Calculations on Ti2Co4AlCu (P4/mmm) (at 10 GPa) with PET-OMat-S (machine-learned potential) yield an average volume per atom of 11.5 Å^3/atom. Calculations on CaCu6As2 (P4/mmm) with r2SCAN yield an average volume per atom of 15.3 Å^3/atom. Calculations on orthorhombic Pb<sub>5</sub>Zn<sub>2</sub>Se<sub>3</sub>Te<sub>4</sub> (Imm2) with PBEsol yield an average volume per atom of 28.3 Å^3/atom. With r²SCAN+D3(BJ), we obtain for Cs2U2O7 (C2/m) an average volume per atom of 19.6 Å^3/atom. With HSE06, we obtain for monoclinic LiScNbCoCu<sub>2</sub>Al<sub>3</sub> (Pm) an average volume per atom of 15.2 Å^3/atom. With r2SCAN, we obtain for monoclinic Ga<sub>3</sub>Al<sub>3</sub>Sb<sub>2</sub>PAs<sub>3</sub> (Cm) an average volume per atom of 24.3 Å^3/atom. With MACE-MPA-0 (machine-learned potential), we obtain for tetragonal Pd<sub>2</sub>CuSn (P4/mmm) an average volume per atom of 16.0 Å^3/atom. Calculations on monoclinic InAl<sub>2</sub>Ga<sub>2</sub>N<sub>3</sub>As<sub>2</sub> (Cm) with PBEsol yield an average volume per atom of 15.8 Å^3/atom. Calculations on orthorhombic V<sub>5</sub>Si (Cmmm) (under biaxial strain of -2% in the (001) plane) with PBEsol yield an average volume per atom of 12.6 Å^3/atom. With HSE06+D3(BJ), we obtain for triclinic C<sub>2</sub>F<sub>6</sub>Hg<sub>2</sub>O<sub>6</sub>S<sub>2</sub> (P-1) an average volume per atom of 15.3 Å^3/atom. Experiment gives it a volume of 15.53 Å³/atom (diffraction). With PBEsol, we obtain for tetragonal Zr<sub>3</sub>Fe<sub>2</sub>Cu (P4/mmm) an average volume per atom of 15.8 Å^3/atom. With r2SCAN, we obtain for RbCd4Bi3 (P4/mmm) an average volume per atom of 33.3 Å^3/atom. Calculations on cubic MgLa<sub>3</sub>Ru (Pm-3m) (under biaxial strain of +0.5% in the (001) plane) with MS1 yield an average volume per atom of 33.8 Å^3/atom. With PET-MAD-S 1.6+D3(BJ) (machine-learned potential), we obtain for monoclinic MgV<sub>2</sub>O<sub>2</sub>F<sub>8</sub> (C2/m) an average volume per atom of 13.9 Å^3/atom. With PBEsol, we obtain for tetragonal Pb<sub>4</sub>SnS<sub>3</sub>Se<sub>2</sub> (I4/mmm) (under biaxial strain of +1.2% in the (110) plane) an average volume per atom of 27.0 Å^3/atom. With HSE06, we obtain for cubic magnesium telluride (F-43m) (P = 1.5 GPa) an average volume per atom of 32.4 Å^3/atom. In the lab, MgTe (P63mc) at ambient pressure shows a volume of 32.42 Å³/atom (diffraction).